Computed values

Q: What does LDA give for Y2Ni2SiTe [R3m] (remark: doubtful: it includes the strain energy of another functional's geometry)?
A: The formation energy per atom is -0.9 eV atom⁻¹.

Task: estimate the PBE result for MoReS2Se2 [P-6m2] (remark: doubtful: it includes the strain energy of another functional's geometry).
Answer: formation energy per atom -0.5 eV atom⁻¹

Q: What does PBEsol give for LiMgPtSn [F-43m]?
A: The formation energy per atom is -0.7 eV atom⁻¹.

Task: estimate the PBEsol result for B2 AlIr (remark: doubtful).
Answer: average DOS within approximately ±0.2 eV of the Fermi level 0.264 states/eV per atom

Q: What does PBE give for Ruddlesden–Popper Sr3Ti2O7 [I4/mmm] (+2% biaxial strain in the (001) plane)?
A: The strain perpendicular to the (001) plane is -1.312 %.

Q: What does PBEsol give for TeSe5 [P1] (uniaxially strained by -3% along [001])?
A: The d_max from Se to its first coordination shell is 2.645 Å and the average strain perpendicular to the loading direction is 1.302 %.

Q: What does LDA give for SrMg2SnH8 [P-3m1]?
A: The hole effective mass (harmonic mean over directions) is 0.555 m₀.

Q: What does PBE give for BaCaTiSnO6 [I-4] (remark: doubtful)?
A: The hole effective mass (harmonic mean over directions) is 1.458 m₀.

Task: estimate the GFN1-xTB (tight binding) result for GeSi5 [Imm2].
Answer: GH 44.03 GPa and aggregate Young's modulus Y (VRH) 112.0 GPa

Task: estimate the LDA+U result for Ba2TiSnO6 [P4/mmm].
Answer: V/N 13 Å³ per atom

Q: What does PBE give for CsW3O9 [P6/mmm]?
A: The average DOS within approximately ±0.4 eV of the Fermi level is 0.128 states/eV per atom.

Q: What does HSE06@PBE give for ordered WS1.5Se0.5 [P3m1]?
A: The theoretical E_gap is 1.3 eV.

Q: What does PBE+U give for cubic perovskite potassium nickel trifluoride [Pm-3m] (+2.4% axial strain along [110] at fixed cross-section) (remark: doubtful)?
A: The hole effective mass (harmonic mean over directions) is 6.206 m₀.

Q: What does PBEsol give for SnSi2Ge3 [I-4m2] (-1.5% equibiaxial strain in (001))?
A: The theoretical Eg (direct) is 0.190 eV.

Task: estimate the SevenNet-0 (machine-learned potential) result for ScCuCo2S4 [P4/mmm] (remark: doubtful: it relaxed to a cell whose proportions differ from the given one's by over 8%; without LO-TO splitting).
Answer: ω_max(Γ) 394 1/cm

Task: estimate the MACE-MPA-0 (machine-learned potential) result for In2GeSnO7 [Cm].
Answer: GH 41.17 GPa, aggregate Young's modulus Y (VRH) 108.4 GPa, polycrystalline Poisson's ratio ν (Hill average) 0.316, longitudinal sound velocity vl (polycrystalline) 5.222 km s⁻¹, shear sound speed (polycrystalline) 2.708 km s⁻¹ and elastic Debye temperature θD 371.5 K

Q: What does LDA give for hexagonal vanadium diboride?
A: The average DOS within approximately ±0.2 eV of the Fermi level is 0.385 states/eV per atom and the average Fermi velocity is 5.111 10⁵ m/s.

Task: estimate the PBEsol result for Nb3VO8 [Cmmm] (-3% uniaxial strain along [010]) (remark: not the ground state; doubtful: the result may have an error that comes from the set-up or the analysis).
Answer: maximum local spin moment 1.439 μ_B

Task: estimate the PET-OMat-S (machine-learned potential) result for dipotassium disulfide [P-62m].
Answer: V/N 31 Å³ per atom

Q: What does optB86b-vdW give for calcium trisulfide [Pmm2] (at 2 GPa)?
A: The average Fermi velocity is 13.32 10⁵ m/s.

In experiments on Au (Fm-3m), the bulk modulus is 173.2 GPa (300 K).
Task: estimate the RPBE result for face-centered cubic gold.
Answer: compression modulus 151 GPa

Task: estimate the PBEsol result for NiCoF2Cl2 [Cmmm].
Answer: net spin moment 0.2 μB/atom

Experimentally, TiO2 (P42/mnm) has a volume of 10.41 Å³/atom (diffraction).
Task: estimate the PBEsol result for titanium dioxide [C2].
Answer: V/N 25 Å³ per atom

Task: estimate the AM05 result for Ge2N2O [Cmc2_1] (-1% equibiaxial strain in (010)).
Answer: me* 0.33 m₀